Computed values

Q: What does WC give for CuAu-type NiPt (+2.4% biaxial strain parallel to (100), zero out-of-plane strain)?
A: The total magnetic moment per atom is 0.5 μ_B/atom.
When unstrained Ni0.5Pt0.5 (alloy, Fm-3m) is measured, the saturation moment per atom is 0.22 μB (average moment per atom).

Q: What does DFT-r2SCAN give for Fe$_5$Sn in Cmmm (in the unit cell of Fe$_5$Ge)?
A: The total magnetic moment per atom is 2.1 μ_B/atom.

Task: estimate the DFT-PBEsol result for CoPd3 in I4/mmm.
Answer: total magnetic moment per atom 0.7 μ_B/atom
Experimentally, CoPd3 (phase not stated) has a saturation moment per atom of 0.84 μB.

Task: estimate the PBEsol+SOC result for Pr2Ti2O5S2 in I4/mmm.
Answer: total magnetic moment per atom 0.3 μ_B/atom

Task: estimate the DFT-PBEsol result for Ir$_{12}$Co$_2$Ni in I4/m.
Answer: total magnetic moment per atom 0.2 μ_B/atom

Task: estimate the DFT-PBEsol result for Fe$_2$Pt$_3$Pd$_2$ in C2/m.
Answer: total magnetic moment per atom 1.0 μ_B/atom

Q: What does optB86b-vdW give for VPt$_3$S$_3$Se$_5$ in P3m1?
A: The total magnetic moment per atom is 0.1 μ_B/atom.

Task: estimate the OFR2 result for MnPtZn2 in I4/mmm (at 3 GPa).
Answer: total magnetic moment per atom 0.9 μ_B/atom

Q: What does DFT-PBEsol give for Mg7CuO8 in R-3m (at 15 GPa)?
A: The total magnetic moment per atom is 0.1 μ_B/atom.

Q: What does r²SCAN-L give for D019 Fe3Ge in P63/mmc (+2.4% uniaxial strain along [0001], other dimensions held)?
A: The total magnetic moment per atom is 1.7 μ_B/atom.
As measured, unstrained Fe3Ge (hexagonal D0_19 (ε), P63/mmc) has a saturation moment per atom of 1.65 μB (0 K).

Task: estimate the DFT-HSE06 result for FePd5Sb in P4/mmm (-2.25% uniaxial strain along [110]).
Answer: total magnetic moment per atom 0.0 μ_B/atom

Task: estimate the WC result for K$_3$MoTe$_4$ in I$\bar{4}$3m.
Answer: total magnetic moment per atom 0.1 μ_B/atom

Q: What does PBEsol+SOC give for PbMn$_2$Cl$_6$ in P$\bar{3}$1m?
A: The total magnetic moment per atom is 1.1 μ_B/atom.

Q: What does DFT-PBEsol give for Sm2Au2In in Cmmm?
A: The total magnetic moment per atom is 2.4 μ_B/atom.

Task: estimate the LDA+SOC result for Zr2FeIn3 in P63/mmc (remark: not the ground state).
Answer: total magnetic moment per atom 0.2 μ_B/atom

Task: estimate the DFT-PBEsol result for Fe$_3$Au$_5$ in Cmmm.
Answer: total magnetic moment per atom 1.1 μ_B/atom

Task: estimate the WC result for PuAl in P4/mmm.
Answer: total magnetic moment per atom 2.6 μ_B/atom

Q: What does r²SCAN+SOC give for MnIn$_2$ in P4/mmm?
A: The total magnetic moment per atom is 1.1 μ_B/atom.

Task: estimate the DFT-r2SCAN result for tetragonal rutile VO$_2$ (udud magnetic order).
Answer: total magnetic moment per atom 0.0 μ_B/atom

Task: estimate the LAK result for RhCo6Pd in P-6m2.
Answer: total magnetic moment per atom 1.5 μ_B/atom

Q: What does DFT (LDA) give for Zr3CrSe6 in R-3?
A: The total magnetic moment per atom is 0.4 μ_B/atom.

Q: What does DFT-HSE06 give for VZr$_4$S$_6$Se$_4$ in P3m1?
A: The total magnetic moment per atom is 0.1 μ_B/atom.

Q: What does DFT-r2SCAN give for Fe$_4$Co$_3$Pd in I4/mmm?
A: The total magnetic moment per atom is 2.2 μ_B/atom.

Q: What does LDA (VWN) give for CrCu$_2$Pd in Fm$\bar{3}$m (remark: not the ground state)?
A: The total magnetic moment per atom is 1.0 μ_B/atom.